| Compound | Symmetry | System | experiment | Method | Remark | Work function Φ [eV] |
|---|---|---|---|---|---|---|
| PtAgCuZn | No. 25 | (1 1 0) surface plane, d_slab = 6.7 Å | - | r²SCAN+D3(BJ)-ATM+SOC | doubtful: the k-mesh, or the interpolation on it, may be too coarse | 4.85 |
| K | No. 229 | (0 0 1) surface plane, d_slab = 5.2 Å | K (bcc, Im-3m): work function = 2.3 eV (polycrystal, photoelectric) | r2SCAN meta-GGA | - | 2.23 |
| MoP | - | (10-10) slab, around 14 angstroms thick, outermost phosphorus swapped out for carbon | - | BLYP | - | 3.74 |
| HfTaC2 | No. 123 | (1 1 0) surface plane, d_slab = 6.8 Å | - | GGA-PBEsol | - | 3.38 |
| HfSTe | No. 156 | nanosheet, layer count 4 | - | GGA-PBE | doubtful | 4.96 |
| RuCoGa2 | No. 123 | (1 1 0) surface plane, d_slab = 8.2 Å | - | GGA-PBEsol | - | 4.92 |
| MnP-type ZrTe | - | (0 0 1) surface plane, d_slab = 10.5 Å | - | DFT-LDA | - | 3.91 |
| AgCuAl2 | No. 44 | (1 0 0) surface plane, d_slab = 4.4 Å | - | r2SCAN meta-GGA | - | 4.45 |
| ordered In0.5Ga0.5 | No. 221 | (1 1 0) surface plane, d_slab = 7.5 Å | - | GGA-PBEsol | - | 4.10 |
| Cs2ZrPAs | No. 71 | (1 0 0) surface plane, d_slab = 10.4 Å | - | optB88-vdW | - | 3.07 |
| Zr2Zn | No. 139 | (1 0 0) surface plane, d_slab = 8.2 Å | - | r2SCAN meta-GGA | - | 3.43 |
| β-LiAg | No. 221 | (1 1 0) surface plane, d_slab = 17.6 Å | - | GGA-PBE | - | 3.42 |
| Re2Cr | P-3m1 | (0001) surface, 19.7 Å film | - | r2SCAN meta-GGA | doubtful | 5.07 |
| GeSiP2 | Cm | (010) surface, 5.2 Å film | - | DFT-LDA | - | 5.13 |
| AgCu | P3m1 | (11-20) surface, 5.5 Å film | - | r2SCAN meta-GGA | - | 4.21 |
| Ru3Sb | No. 221 | (1 1 1) surface plane, d_slab = 9.0 Å | - | RPBE | - | 4.11 |
| RuIr | No. 123 | (1 1 0) surface plane, d_slab = 9.5 Å | - | GGA-PBEsol | - | 5.33 |
| hcp Ni | No. 194 | (0001) surface plane, d_slab = 18.4 Å | Ni (phase not stated): work function = 5.15 eV (clean surface in vacuum) | GGA-PBE | - | 5.07 |
| 1T-PtSe2 | No. 164 | nanosheet, layer count 3 | - | PBE+D3(BJ) | - | 4.66 |
| ordered FeSe0.5Te0.5 | No. 187 | (11-20) surface plane, d_slab = 7.8 Å | - | GGA-PBE | - | 4.14 |
| TiTaAl4 | Amm2 | (010) surface, 7.9 Å film | - | optB88-vdW | - | 4.58 |
| C40 NbSi2 | - | (0001) surface plane, d_slab = 10.9 Å | NbSi2 (P6222): work function = 4.34 eV | GGA-PBEsol | - | 4.13 |
| Fe2CoNi | No. 47 | (1 1 0) surface plane, d_slab = 6.1 Å | - | GGA-PBEsol | - | 5.02 |
| ScTaFeCo | No. 99 | (1 1 0) surface plane, d_slab = 6.5 Å | - | GGA-PBE | - | 4.13 |
| MgAgSb | F-43m | (110) surface, 6.9 Å film | - | GGA-PBEsol | - | 4.37 |
| ordered Zr0.5Ti0.5Ge | No. 38 | (0 1 0) surface plane, d_slab = 5.8 Å | - | GGA-PBEsol | - | 4.01 |
| FeNiB | No. 46 | (0 1 0) surface plane, d_slab = 7.5 Å | - | DFT-LDA | - | 3.82 |
| rutile MoO2 | - | (0 0 1) surface plane, d_slab = 6.7 Å | MoO2 (monoclinic distorted rutile, P21/c): work function = 5.15 eV (VLEED) | WC | - | 3.84 |
| 1T-NbSe2 | - | nanosheet, 1L nanosheet | NbSe2 (P63/mmc): work function = 5.9 eV | r2SCAN meta-GGA | - | 5.03 |
| vulcanite (CuTe) | - | nanosheet, 1L nanosheet | - | PBE+D3(BJ) | - | 4.31 |
| Au | - | (1 1 1) surface plane, d_slab = 11.8 Å | work function = 5.5 eV ((111) face, two-photon photoemission) | GGA-PBEsol | - | 5.33 |
| MoPt2-type VPt2 | - | (0 1 0) surface plane, d_slab = 9.6 Å | - | revPBE | - | 4.64 |